DFT results

r2SCAN run on Fr₂CuCl₅ in P4/mmm (remark: without LO-TO splitting) finished: highest Γ-point phonon frequency = 291 1/cm
rev-vdW-DF2 run on ZrInGa₂ in I4̄m2, on the lattice of ZrInAl2 finished: density of electronic states g(E) within roughly 0.2 eV on either side of the Fermi level = 0.315 states/eV per atom, average Fermi velocity = 6.879 10⁵ m/s
mBJ run on CuGa3As2Te2 in P-4m2 finished: computed bandgap energy = 0.72 eV
PET-MAD-S 1.6 (machine-learned potential) run on cubic hafnium(IV) nitride (remark: without LO-TO splitting) finished: highest Γ-point phonon frequency = 670 1/cm
PBEsol run on Cs₂KAc₃Te₆ in C2/m finished: harmonic mean of the directional hole effective masses = 0.455 mₑ, isotropic shear modulus μ (Hill approximation) = 13.37 GPa, Hill Young's modulus EH = 34.02 GPa, maximum zone-centre vibrational frequency of the computational cell = 119.4 1/cm, energy relative to the composition-weighted average of CsAcTe₂ and KAcTe₂ in their R3̄m forms = 8.630 meV atom⁻¹, polycrystalline Poisson's ratio ν (Hill average) = 0.272
HSE06 run on Ti4NiAg in P4/mmm finished: E_form = -0.16 eV per atom
r2SCAN run on MoZr₂N in C2/m finished: cell volume per atom = 16.7 Å^3/atom
r2SCAN run on In₄AlGaP₂As₄ in Cm, +1.5% biaxial strain in the (001) plane finished: lowest zone-center optical phonon frequency (negative if imaginary) = 47.61 1/cm
MACE-MPA-0 (machine-learned potential) run on TaIrPtNi in Pmmm (remark: without LO-TO splitting) finished: highest Γ-point phonon frequency = 201 1/cm
HSE06 run on TaNiSi in F4̄3m, at 20 GPa finished: cell volume per atom = 13.6 Å^3/atom
HSE06 run on Sc₃Pt₂Ga in P4/mmm finished: E_form = -1.16 eV per atom
HSE06 run on Ti4MoWC4 in Pm, -1.5% biaxial strain in the (001) plane finished: density of electronic states g(E) within roughly 0.2 eV on either side of the Fermi level = 0.171 states/eV per atom, E_strain = 8.992 meV atom⁻¹, mean in-plane stress (negative in compression) = -8.877 GPa
SCAN run on thallium bismuth sulfide in R3̄m, at 2 GPa finished: computed direct gap Eg,dir = 0.401 eV [experiment: TlBiS2 (R-3m) at ambient pressure: band gap 0.4 eV]
PBEsol run on RuPtO₄ in Cmmm finished: cell volume per atom = 10.6 Å^3/atom
r2SCAN run on In₂Al₂AsSb₃ in P3m1 finished: lattice parameter a = 4.408 Å, cell parameter along the c axis = 14.51 Å, theoretical density = 4.921 g/cm^3, mean nearest-neighbour distance = 2.641 Å
HSE06 run on B₂NP in R3m, +1.5% biaxial strain in the (0001) plane finished: computed bandgap energy = 1.27 eV
PET-MAD-S 1.6 (machine-learned potential) run on LiBiH₆ in P312 finished: isotropic shear modulus μ (Hill approximation) = 11.90 GPa, Hill Young's modulus EH = 29.80 GPa, C11 = 36.42 GPa, C12 = 14.08 GPa, C13 = 8.47 GPa, C33 = 45.85 GPa
PBEsol run on delta-AuSn in P63/mmc, -1.2% biaxial strain in the (0001) plane finished: lowest zone-center optical phonon frequency (negative if imaginary) = 58.42 1/cm
PBEsol run on Sb₄O₄TeS in Cmmm finished: density of electronic states g(E) within roughly 0.2 eV on either side of the Fermi level = 0.093 states/eV per atom
PBEsol0+SOC run on Ba3Sr4O7 in Immm, -2.4% uniaxial strain along [001] finished: computed bandgap energy = 4.41 eV
SevenNet-l3i5 (machine-learned potential) run on CaF2 in Fm-3m, +2.25% shear strain between [110] and [001] finished: lowest zone-center optical phonon frequency (negative if imaginary) = 206.2 1/cm
HSE06 run on Zr₃O₄ in I4/mmm finished: computed bandgap energy = 0.00 eV
HSE06 run on α-GeTe in R3m, +2.25% shear strain between [0001] and [1-100] finished: computed bandgap energy = 0.69 eV [experiment: unstrained GeTe (distorted rock salt, R3m): band gap 0.6 eV]
HSE06 run on yttrium niobate in P2/c finished: electron effective mass = 1.85 mₑ
HSE06 run on ScPd2ZnGa2 in P-3m1 finished: density of electronic states g(E) within roughly 0.2 eV on either side of the Fermi level = 0.420 states/eV per atom
r2SCAN run on HgCd₃SeTe₃ in P3m1 finished: electron effective mass = 0.05 mₑ
TM run on YWN₃ in R3c, at 2.5 GPa finished: computed direct gap Eg,dir = 1.749 eV
MS2 run on LaHfP₂ in R3̄m finished: E_form = -1.46 eV per atom
r2SCAN+D4 run on NaLi₄NBr₂ in R3̄m finished: harmonic mean of the directional hole effective masses = 1.129 mₑ
HISS run on Cd3ZnS2Se2 in R3m finished: lowest zone-center optical phonon frequency (negative if imaginary) = 32.22 1/cm
r2SCAN run on NaTl3Br4 in Cmmm finished: lattice parameter a = 9.319 Å, length of lattice vector b = 13.05 Å, cell parameter along the c axis = 4.576 Å, theoretical density = 5.704 g/cm^3, mean nearest-neighbour distance = 3.183 Å, minimum first-shell coordination distance d_min of Na = 3.088 Å
N12 run on InAlPAs in R3m, -1% biaxial strain in the (0001) plane finished: cell volume per atom = 23.2 Å^3/atom